DFT results

| Compound | Space group | System | Method | Result | observed |
|---|---|---|---|---|---|
| CoNiTlSe<sub>2</sub> | #119 | - | r²SCAN | density 7.77 g/cm³; energy above competing phases 53 meV/atom; cohesive energy 3.59 eV/atom; states at Fermi level 0.44 per eV per atom | - |
| spinel MnFe2O4 | Fd-3m | transition: Curie | r2SCAN linear response | mean-field Curie temperature by linear response 1086 K; Curie-Weiss temperature by linear response -1142 K; magnon bandwidth by linear response 181 meV; spin-wave stiffness by linear response 632 meV Å² | Curie-Weiss temperature = 580 K (spinel, polycrystal, magnetic susceptibility) |
| MnCs<sub>2</sub>P<sub>2</sub>O<sub>7</sub> | #59 | - | r2SCAN+U | net moment 0.00 μB/atom | - |
| hexagonal La<sub>2</sub>O<sub>2</sub>S | - | - | HSE | calculated band gap 4.13 eV | - |
| Li6YAlO6 | R3 | - | HSE | calculated least direct gap 6.35 eV | - |
| Mn<sub>3</sub>O<sub>4</sub>Br | #129 | - | GGA-PBE | net moment 0.50 μB/atom | - |
| Bi<sub>2</sub>Ge<sub>2</sub>PoTe<sub>4</sub> | #156 | - | r2SCAN+D4 | density 7.34 g/cm³ | - |
| Co<sub>5</sub>K<sub>3</sub>S<sub>9</sub> | #8 | - | r²SCAN | density 3.70 g/cm³; energy above competing phases 113 meV/atom; cohesive energy 3.74 eV/atom | - |
| FeAs | P4/nmm | - | r²SCAN | volume 21.0 Å³/atom | FeAs (Pnma): volume = 13.82 Å³/atom (diffraction) |
| SnTiPb<sub>2</sub>O<sub>6</sub> | #160 | - | HSE | calculated band gap 3.78 eV | - |
| NpCuRbS<sub>3</sub> | #63 | - | r²SCAN | largest atomic moment 2.98 μB; magnetisation 0.23 T | - |
| KI<sub>7</sub>O<sub>18</sub> | #143 | - | r2SCAN+rVV10 | energy of formation -0.40 eV/atom | - |
| BeMn<sub>3</sub>Ta<sub>3</sub>Si<sub>2</sub> | #189 | - | r²SCAN | largest atomic moment 2.99 μB; magnetisation 0.75 T; size of the spin polarisation at Fermi level 28 %; lead of parallel spins over the best other order 18.6 meV per magnetic atom | - |
| VCrCl<sub>4</sub> | #15 | - | r2SCAN+U+rVV10 | density 3.05 g/cm³; energy above competing phases 7 meV/atom | - |
| SnSrBaS<sub>4</sub> | #40 | - | GGA-PBE | density 3.79 g/cm³; energy above competing phases 9 meV/atom; cohesive energy 4.14 eV/atom | - |
| Sn<sub>2</sub>AuBaGe | #107 | - | GGA-PBE | net moment 0.00 μB/atom | - |
| Pt<sub>4</sub>Yb<sub>3</sub> | #148 | - | r²SCAN | largest atomic moment 0.50 μB; magnetisation 0.13 T; size of the spin polarisation at Fermi level 88 %; lead of parallel spins over the best other order 2 meV per magnetic atom | ordered moment = 0.81 μB (for Yb, unsaturated, as the Néel temperature is 2.4 K, at 1.4 K, by neutron diffraction, on a powder) |
| Ta<sub>3</sub>Li<sub>5</sub>S<sub>10</sub> | #8 | spin-restricted | r²SCAN | density 4.44 g/cm³; cohesive energy 4.65 eV/atom; states at Fermi level 0.04 per eV per atom | - |
| FeMn<sub>3</sub> | #164 | - | GGA-PBE | energy of formation 0.07 eV/atom | - |
| NiO | P63/mmc | - | r2SCAN+U | energy of formation -1.21 eV/atom | NiO (NaCl type, Fm-3m): formation enthalpy = -58.4 kcal/mol (298 K) |
| V<sub>2</sub>CuNaO<sub>6</sub> | #15 | - | r²SCAN | volume 12.4 Å³/atom | - |
| CrRuO4 | P2/c | - | PBE+U | net moment 0.00 μB/atom | - |
| OsBrF<sub>5</sub> | #85 | - | HSE | band gap by HSE06 0.26 eV | - |
| VLaC<sub>2</sub> | #194 | spin-restricted | r²SCAN | density 6.55 g/cm³; cohesive energy 6.29 eV/atom; states at Fermi level 0.46 per eV per atom | - |